DFT results

tetragonal AlAs5Ga4 [I-4] by MACE-MPA-0 (machine-learned potential) → volume 23.6 Å³ per atom
LuAl3O6 [R3], -1.6% uniaxial strain along [1-100] by GGA-PBE → volume 9.8 Å³ per atom
tetragonal Al3Mo [I4/mmm], +1.6% [110] uniaxial strain by r²SCAN → volume 15.0 Å³ per atom; vs measured: unstrained Al3Mo (Cm): volume 15.11 Å³/atom (diffraction)
α-Ti, +1.5% [11-20] uniaxial strain by MEAM (force field) → volume 17.7 Å³ per atom; vs measured: unstrained Ti (P63/mmc): volume 17.66 Å³/atom (diffraction)
tetragonal Al4Eu [I4/mmm] by GGA-PBE → volume 21.1 Å³ per atom
monoclinic CdMgO6Sn2 [Cm] by PET-OMat-S+D3(BJ) (machine-learned potential) → volume 13.1 Å³ per atom
rhombohedral As2PbS2Te2 [R-3m] by rVV10 → volume 27.0 Å³ per atom
TaNbO5 [P21/m], -3% biaxial strain in the (001) plane by PET-MAD-S 1.6 (machine-learned potential) → volume 13.4 Å³ per atom
GeMnO3 ilmenite, -2% [0001] uniaxial strain by rigid-ion Morse (force field) → volume 10.4 Å³ per atom; vs measured: unstrained GeMnO3 (Pbca): volume 12.07 Å³/atom (diffraction)
monoclinic O8Ti3W [Cm] by DFT-LDA → volume 11.0 Å³ per atom
trigonal HgMgSe2 [P3m1], -1.5% [1-100] uniaxial strain by PW91 → volume 28.6 Å³ per atom
monoclinic Al3As3Ga2Sb2 [Cm] by BLYP → volume 27.7 Å³ per atom
CuSnO2 [P4mm] by rev-vdW-DF2 → volume 16.0 Å³ per atom
ZrMoN2 [R-3m], -0.75% biaxial strain in the (10-10) plane by GGA-PBE → volume 11.0 Å³ per atom
rhombohedral Co3Pd [R-3m] by EAM (force field) → volume 12.3 Å³ per atom
trigonal OSi6 [P-31c] by MACE-MPA-0 (machine-learned potential) → volume 14.0 Å³ per atom
cubic O6PbSrTi2 [Fm-3m], under biaxial strain of +1% in the (001) plane by GGA-PBEsol → volume 12.1 Å³ per atom
trigonal HfN2Nb [P-3m1] by r²SCAN → volume 11.1 Å³ per atom
orthorhombic AlZn [Pmma] by BLYP (remark: doubtful: it relaxed to a cell whose proportions differ from the given one's by over 8%) → volume 17.4 Å³ per atom
rhombohedral CGeSn2 [R3m], under biaxial strain of -1% in the (10-10) plane by GGA-PBE → volume 22.6 Å³ per atom
rhombohedral CuIrLu4Zn2 [R-3m] by GGA-PBEsol → volume 19.2 Å³ per atom
Mn5SbO12 [C2/m], +2.4% biaxial strain in the (001) plane by PBE+D3(BJ) → volume 11.6 Å³ per atom
monoclinic SiTe6Ti2 [C2/m], under biaxial strain of -1% in the (001) plane by rev-vdW-DF2 → volume 27.8 Å³ per atom
rhombohedral SeTeZn2 [R3m] by SCAN → volume 25.3 Å³ per atom
cubic CaCu3O12Ti4 [Im-3], under biaxial strain of +1.5% in the (001) plane by GGA-PBE → volume 10.6 Å³ per atom; vs measured: unstrained CaCu3O12Ti4 (Im-3): volume 10.15 Å³/atom (diffraction)
tetragonal Se8SnTi3 [P-4] by GFN1-xTB (tight binding) (remark: doubtful: it relaxed to a cell whose proportions differ from the given one's by over 8%) → volume 24.5 Å³ per atom
La2Cl3Br3 [Pm] by PET-MAD-S 1.6 (machine-learned potential) → volume 29.1 Å³ per atom
orthorhombic O4SnZn2 [Pbam] by GGA-PBE → volume 12.1 Å³ per atom
La2Ag3Cu3Al4 [Amm2], -1.6% uniaxial strain along [010] by PET-OMAD-S (machine-learned potential) → volume 17.9 Å³ per atom
trigonal AgCl2Na [P3m1] by r²SCAN → volume 21.6 Å³ per atom
monoclinic O4SnZn3 [C2/m] by DFT-LDA → volume 11.4 Å³ per atom
monoclinic In3Sb3SeTe8 [Cm], under biaxial strain of +0.8% in the (001) plane by PBE+D3(BJ) → volume 30.5 Å³ per atom